First-principles data

| formula | space group | case | theory | atomic volume [Å³ per atom] | observed |
|---|---|---|---|---|---|
| Li14Mn2O9 | P-3, no. 147 | - | HSE06 | 9.3 | - |
| TaPtS4 | P2/m, no. 10 | - | r2SCAN+D3(BJ) | 19.9 | - |
| BaHf4O9 | Pmmn, no. 59 | - | CHGNet 0.3.0 (machine-learned potential) | 15.1 | - |
| Li12As2BiP | Imm2, no. 44 | -2.4% strain applied along the [010] axis | PET-OMAD-S (machine-learned potential) | 16.1 | - |
| Co | Fm-3m | -1% uniaxial strain along [001] | PET-OMat-S (machine-learned potential) | 10.8 | unstrained Co (Fm-3m): volume 11.13 Å³/atom (diffraction) |
| ordered TaW0.8Mo0.2 | P4/mmm, no. 123 | - | PET-MAD-S 1.6 (machine-learned potential) | 16.8 | - |
| AuCu2GeTe4 | I-42m, no. 121 | +1% (001) biaxial strain | r2SCAN | 27.6 | - |
| CsCl-type cadmium(II) oxide | - | 3 GPa | r2SCAN-L | 12.1 | CdO (Fm-3m) at ambient pressure: volume 12.94 Å³/atom (diffraction) |
| CrB-type niobium monoboride | - | +2.25% (001) biaxial strain | OFR2 | 11.7 | unstrained NbB (Cmcm): volume 11.39 Å³/atom (diffraction) |
| LaTeSe2O | P4/nmm, no. 129 | +1.5% (001) biaxial strain | MACE-MPA-0 (machine-learned potential) | 24.4 | - |
| Nb6Cr | C2/m, no. 12 | - | GFN1-xTB (tight binding) | 17.5 | - |
| MnCo3 | P63/mmc, no. 194 | +1% (0001) biaxial strain | MACE-MPA-0 (machine-learned potential) | 11.3 | - |
| ZrPdSi | Pnma, no. 62 | - | r2SCAN | 16.4 | - |
| CsRb3P2Br10 | Pmm2, no. 25 | 0.5 GPa | PBEsol | 33.8 | - |
| Ni3Au4 | I4/mmm, no. 139 | - | PET-OMat-S (machine-learned potential) | 14.8 | - |
| L12 Fe3Pt | - | +1% (111) biaxial strain | r2SCAN | 13.0 | unstrained Fe3Pt (Pm-3m): volume 14.49 Å³/atom (diffraction) |
| Cd4MgPbSe4Te2 | Pmm2, no. 25 | 3 GPa | PBEsol | 29.6 | - |
| SrCoZn3 | Pm-3m, no. 221 | 15 GPa | PBEsol | 16.8 | - |
| InN (indium(III) nitride) | P42/mnm, no. 136 | - | AM05 | 16.2 | InN (P63mc): volume 15.39 Å³/atom (diffraction) |
| YTiVIr2 | I-4m2, no. 119 | - | r2SCAN | 18.5 | - |
| K2CdZnF6 | Fm-3m, no. 225 | - | PET-MAD-S 1.6 (machine-learned potential) | 14.9 | - |
| MgY2Ag | P4mm, no. 99 | - | OFR2 | 24.9 | - |
| CH3Cl | P21/c, no. 14 | - | PET-OMat-S+D3(BJ) (machine-learned potential) | 12.8 | - |
| SbNO | I212121 | -3% uniaxial strain along [001] | HSE06 | 20.4 | - |
| K5H4Cl | R-3m, no. 166 | - | PBEsol | 23.9 | - |
| CrRu2Ir6 | C2/m, no. 12 | +1.6% (001) biaxial strain | r2SCAN | 14.1 | - |
| C7BrF4N | Pna21, no. 33 | 4 GPa | LDA | 11.0 | C7BrF4N (Pna21) at ambient pressure: volume 14.34 Å³/atom (180 K, diffraction) |
| ordered Hf0.5Ti1.5Sn | P-3m1, no. 164 | P-3m1 ordering, 43% unlike pairs | r2SCAN | 19.1 | - |
| Ta8Nb2Pd | C2/m, no. 12 | +1.6% strain applied along the [010] axis | r2SCAN | 17.8 | - |
| Mn2NiIn3 | P4/mmm, no. 123 | - | MACE-MPA-0 (machine-learned potential) | 17.2 | - |
| C24H12 (coronene) | P21/c, no. 14 | 1 GPa | r2SCAN+D3(BJ)-ATM | 8.9 | C24H12 (P21/c) at ambient pressure: volume 9.85 Å³/atom (diffraction) |
| RuWPtAl | F-43m, no. 216 | - | SOGGA | 14.5 | - |